| crystal | space group | case | theory | remark | result | experiment |
|---|---|---|---|---|---|---|
| WMoS2Se2 | #156 | (0001) plane strained biaxially by -2.4% | rev-vdW-DF2 | - | computed E_g^dir 1.692 eV | WMoS2Se2 (alloy, P63/mmc): optical gap = 1.74 eV (nanostructure, UV-Vis absorbance) |
| PbZnSe2 | #186 | - | rVV10 | - | lattice parameter a 4.117 angstrom; cell length c 15.42 angstrom; mass density 6.315 g/cm^3; mean nearest-neighbour distance 2.613 angstrom | - |
| Ga3AlAs4 | #156 | [0001] axis strained by +3.6%, remaining dimensions unchanged | PBEsol | - | computed E_g^dir 0.256 eV | Ga0.75Al0.25As (alloy, F-43m): band gap = 1.81 eV (film, 300 K, direct, reflectivity) |
| PtAgCu3 | #160 | - | PET-OMAD-S (machine-learned potential) | - | enthalpy of formation 0.00 eV per atom | - |
| InGaP2 | #156 | -1.6% strain applied along the [0001] axis | LDA | - | lattice parameter a 3.969 angstrom; cell length c 12.89 angstrom; mass density 4.656 g/cm^3; mean nearest-neighbour distance 2.390 angstrom; shortest P–neighbor distance in the first coordination shell 2.322 angstrom; distance from phosphorus to the furthest atom in its first coordination sphere 2.505 angstrom | - |
| CdZn6Se3Te4 | #160 | (0001) plane strained biaxially by +2% | PBEsol | - | energy relative to the unstrained structure 6.047 meV per atom; mean in-plane stress σ_∥ (positive = tensile) 1.899 GPa | - |
| PdPtNi | #156 | - | MACE-MPA-0 (machine-learned potential) | - | compression modulus 200 GPa | - |
| stishovite (SiO2) | P42/mnm | +1.2% uniaxial strain along [110] | MACE-MPA-0 (machine-learned potential) | - | cell volume per atom 8.2 A^3/atom | unstrained SiO2 (P42/mnm): volume = 7.76 Å³/atom (diffraction) |
| Fe2CoNi | #10 | - | PBEsol | doubtful: it includes the strain energy of another functional's geometry | enthalpy of formation 0.04 eV per atom | - |
| YSc2Ga2N5 | #44 | same cell size and shape as YSc2In2N5 | PBEsol0 | - | computed E_g^dir 2.371 eV | - |
| IrCo2 | #164 | -1.2% strain applied along the [0001] axis | PBEsol | not the ground state | lattice parameter a 2.602 angstrom; cell length c 6.060 angstrom; mass density 14.49 g/cm^3; mean nearest-neighbour distance 2.457 angstrom; shortest Ir–neighbor distance in the first coordination shell 2.579 angstrom; distance from iridium to the furthest atom in its first coordination sphere 2.602 angstrom | - |
| HfTi3AlN3 | #187 | -1% strain applied along the [11-20] axis | PBE | - | near-Fermi-level density of states (DOS, window half-width ≈ 0.4 eV) 0.274 states/eV per atom | - |
| silver sulfide bromide (Ag3SBr) | #155 | - | LDA | without LO-TO splitting | ω_max(Γ) 303 cm⁻¹ | - |
| Ga2Al3As5 | #160 | - | LDA | - | harmonic mean of the directional hole effective masses 0.136 m_0 | - |
| MgZnTi2O6 | R3 | +1% biaxial strain in the (0001) plane | WC | doubtful: it includes the strain energy of another functional's geometry | energy relative to the unstrained structure 6.276 meV per atom | - |
| dimanganese arsenide (Mn2As) | #129 | spin-restricted | PBE | doubtful: it includes the strain energy of another functional's geometry | energy referenced to the solution from a ferromagnetic initial guess 198.4 meV per Mn atom | - |